Task: estimate the PBE result for a Sn atom occupying a Ge lattice site (SnGe) (site 1 of 3) in ordered Ge0.3Si0.7 (Cm, no. 8) (sublattice concentration 1/9) (remark: doubtful: it includes the strain energy of another functional's geometry).
Answer: substitution energy E_sub 0.5 eV

Q: What does SevenNet-l3i5 (machine-learned potential) give for a Ge atom occupying a Sb lattice site (GeSb) in ordered AlP0.5Sb0.5 (P-4m2, no. 115) (sublattice concentration 1/8)?
A: The substitution energy E_sub is 0.2 eV.

Q: What does PBEsol give for the neutral Xe interstitial (Xe(i)) in ordered NaBr0.75Cl0.25 (P4/mmm, no. 123) ((001)-oriented, in-plane biaxial strain of +1%, supercell size 32 atoms)?
A: The maximum host-atom displacement Δr_max is 2.133 angstrom.

Task: estimate the PW91 result for a Bi atom occupying a Se lattice site (BiSe) (site 4 of 4) in Mn3CdSe4 (P3m1, no. 156) (biaxial ε∥ = +2.4% on (0001), 25% Bi).
Answer: net spin magnetic moment per cell 14 μB and maximum atom-resolved spin moment 4.637 μB

Task: estimate the PBE result for Sn substituting for In in InGaPAs (Pmm2) (1 in 8).
Answer: theoretical energy gap between occupied and unoccupied states 0.000 eV

Task: estimate the r2SCAN result for the (110) surface of Na2CdSi (F-43m) (7.4 Å film).
Answer: theoretical VBM–CBM gap 0.0 eV

Task: estimate the r2SCAN result for ZnHgCd2S2Se2 (Aem2, no. 39).
Answer: formation energy -0.6 eV/atom

Task: estimate the PBEsol result for AlInCu2O4 (R-3m, no. 166).
Answer: formation energy -1.6 eV/atom

Task: estimate the HSE06@PBE result for a neutral In-on-Ga antisite (InGa) (site 2 of 2) in AlGa2In3N6 (P3m1, no. 156) (36-atom host supercell).
Answer: theoretical largest energy gap near the Fermi level 1.518 eV and theoretical energy gap between occupied and unoccupied states 1.518 eV

Q: What does HSE06 give for the neutral O vacancy (VO) (3-fold site) in Cu7InO4 (P2/m, no. 10) (24-atom host supercell)?
A: The theoretical largest energy gap near the Fermi level is 0.734 eV and the theoretical energy gap between occupied and unoccupied states is 0.734 eV.

Task: estimate the optB86b-vdW result for a Co atom occupying an Al lattice site (CoAl) (next to 6 Al, 1 Cu and 4 Pt) in Al3CuPt (P-3m1, no. 164) (sublattice concentration 1/18).
Answer: DOS near EF (about ±0.4 eV) 0.291 states/eV per atom, degree of spin polarisation around EF -29.31 %, net spin magnetic moment per cell 1.809 μB and maximum atom-resolved spin moment 1.499 μB

Q: What does PBE+D3(BJ) give for a 2D sheet of RuOCl2 (Immm, no. 71) (1L) (remark: doubtful)?
A: The cleavage energy Ecl is 0.2 J/m².

Q: What does PBEsol give for the (11-20) surface of CdZnS2 (R3m) (5.9 Å film)?
A: The average nearest-neighbor distance ⟨dNN⟩ is 2.325 angstrom, the distance between the top and bottom atomic planes of the slab is 4.410 angstrom and the shortest nearest-neighbor distance is 2.250 angstrom.

Q: What does HSE06 give for a (100)-oriented ordered MgS0.6Te0.4 surface (I-4m2, no. 119) (8.6 Å thick film)?
A: The conduction band minimum below the vacuum level is 3.0 eV.

Task: estimate the SevenNet-0 (machine-learned potential) result for Mg substituting for Zn in ZnAl2O4 spinel (Fd-3m) (1 in 4).
Answer: substitution energy E_sub -2.5 eV

Measurements on MnSi (P213) find a volume of 11.82 Å³/atom (diffraction).
Task: estimate the SevenNet-0 (machine-learned potential) result for FeSi-type manganese silicide.
Answer: cell volume per atom 12 A^3/atom

Task: estimate the PBE result for a 2D sheet of ordered InTe0.5S0.5 (remark: doubtful).
Answer: conduction band minimum below the vacuum level 4.2 eV

Task: estimate the PBE result for a Ga atom occupying a Ge lattice site (GaGe) in Pd2CaGe2 (I4/mmm, no. 139) (10% Ga substitution).
Answer: a-axis lattice constant 4.362 angstrom, unit-cell parameter c 10.16 angstrom, average distance from the dopant site to its 5 nearest neighbors 2.540 angstrom and change in average atomic volume 0.172 %

Q: What does PET-OMat-S (machine-learned potential) give for a (010)-oriented GeSc2Se2Te2 surface (Imm2, no. 44) (11.4 Å thick film)?
A: The surface energy per unit area is 0.1 J/m².

Task: estimate the HSE06 result for the neutral Ge vacancy (VGe) in trigermanium tetranitride (I-43d, no. 220) (28-atom host supercell) (remark: doubtful).
Answer: theoretical largest energy gap near the Fermi level 1.550 eV

Q: What does rev-vdW-DF2 give for the neutral Sc vacancy (VSc) in Sc2Ge2Te5 (P-3m1, no. 164) (36-site supercell, all Δμ = 0 relative to the elemental phases)?
A: The defect formation energy is 4.2 eV.

Task: estimate the PBEsol result for B20 chromium monosilicide.
Answer: DOS near EF (about ±0.2 eV) 1.046 states/eV per atom

Task: estimate the PBE result for As substituting for Se (site 2 of 2) in a sheet of Al6Te2SSe3 (1 in 9).
Answer: net spin magnetic moment per cell 1 μB and maximum atom-resolved spin moment 0.214 μB

Task: estimate the PBE result for AlGaIn3Sb5 (Pm, no. 6).
Answer: cell volume per atom 34 A^3/atom